[hybrid DFT (HSE06)] Fe₂P₂O₇, thin (010)-oriented layer, film thickness ~12 Å: largest spin moment on one atom = 3.590 μB
[DFT (PBEsol)] NiMn (space group P2/m) (remark: doubtful): volume = 11 Å³/atom [experimental value: NiMn (P4/mmm): volume 11.89 Å³/atom (diffraction)]
[HSE06+D3] MgI₂ (magnesium iodide) (space group P3m1), two-dimensional crystal, 4 monolayers: electron affinity = 2.6 eV
[GW (G0W0 from PBE)] tetragonal SnTiO₃: calculated band gap = 2.4 eV [experimental value: SnTiO3 (R-3): band gap 1.82 eV (powder, diffuse reflectance)]
[PET-OMAD-S (machine-learned potential)] CdHgMg₄S₄Se₂ (space group Pm): transverse speed of sound in a polycrystal = 1.996 km/s, elastic Debye temperature = 230.6 K
[SCAN] LiAuS2 (space group C2/m), (010) surface, 12.4 Å film: electron affinity = 4.3 eV
[r2SCAN+SOC] Pd-Ag compound PdAg₂ (space group I4/mmm), (001) surface, d_slab = 17.8 Å: surface energy = 1.1 J/m2
[RPA@r2SCAN] ScAl₃N₄ (scandium aluminum nitride) (space group P4̄3m): formation energy = -1.5 eV/atom
[r2SCAN+D3(BJ)] Ga₆Te₃Se₂S (space group Cm), neutral V_Ga (site 2 of 6), 36-atom supercell: mean outward shift of the defect site's first shell of neighbours = -0.419 Å, largest shift of a host atom = 0.845 Å
[mBEEF] Ca-Co-Sn compound CaCo₄Sn₆ (space group I4̄2m), (001) surface, d_slab = 13.9 Å (remark: doubtful: it includes the strain energy of another functional's geometry): surface energy = 1.1 J/m2
[r2SCAN+D3(BJ)-ATM] Hf₃ZrC₂Sn₂ (space group P3m1) (remark: doubtful: it includes the strain energy of another functional's geometry): formation energy = -0.9 eV/atom
[MACE-MPA-0 (machine-learned potential)] Ba₂BiAs₅ (barium bismuth arsenide) (space group Cm): volume = 30 Å³/atom